First-principles data

When S_Te (site 1 of 3) in Hf5Te8 in C2/m (1 in 16) is calculated with GGA-PBEsol, the near-Fermi-level density of states (DOS, window half-width ≈ 0.4 eV) is 0.447 states/eV per atom.
We ran GGA-PBEsol on CaHPZn in P63mc and found that its effective mass of electrons is 0.39 m_0.
When Ge_C (next to 3 Nb and 1 Si) in C4Mo2NbSi in P3m1 (1 in 16) is calculated with r²SCAN, the near-Fermi-level density of states (DOS, window half-width ≈ 0.4 eV) is 0.488 states/eV per atom.
When Co2Ir in P-6m2 is calculated with HISS (remark: not the ground state), the computed band gap is 0.00 eV.
We ran HISS+SOC on Al4Au2Sc3 in C2/m and found that its near-Fermi-level density of states (DOS, window half-width ≈ 0.4 eV) is 0.404 states/eV per atom.
When a neutral S vacancy (site 1 of 5) in Hf4S5Se3 in P3m1 (36-atom cell) is calculated with DFT-LDA, the computed gap between the highest occupied and lowest unoccupied levels is 0.000 eV.
When marcasite-type nickel diselenide in Pnnm is calculated with DFT-LDA (remark: doubtful: it includes the strain energy of another functional's geometry), the formation enthalpy is -0.30 eV atom⁻¹. Measurements on NiSe2 (Pa-3) find a formation enthalpy of -108.9 kJ/mol (298 K, quoted from Gmelin's Handbook of Inorganic Chemistry).
When Pb_Bi in bismuth oxysulfide in C2/c (1 in 16) is calculated with sX-LDA, the computed maximum gap around the Fermi energy is 1.287 eV and the largest on-site spin moment is 0.227 μ_B.
When Li substituting for Si in ε-FeSi in P213 (1 in 16) is calculated with HLE17 (remark: doubtful: the moment doesn't fit the electron count, so bands are partly filled on this k-mesh), the total magnetic moment per cell is 20.56 μ_B and the largest on-site spin moment is 1.809 μ_B.
We ran GGA-PBEsol on AgNi2S4V in P-42m and found that its near-Fermi-level density of states (DOS, window half-width ≈ 0.4 eV) is 0.699 states/eV per atom, its spin polarization P close to the Fermi level is -24.26 % and its largest on-site spin moment is 0.495 μ_B.
We ran HSE on neutral V_N in sodium nitride in Pm-3m (32-atom cell, N-rich) (remark: doubtful: it includes the strain energy of another functional's geometry) and found that its E_form is -0.66 eV.
We ran r²SCAN on Zr3TiCo4Ge4 in Cm and found that its near-Fermi-level density of states (DOS, window half-width ≈ 0.4 eV) is 0.740 states/eV per atom and its mixing enthalpy with respect to P63mc TiCoGe and P63mc ZrCoGe is 3.313 meV/atom.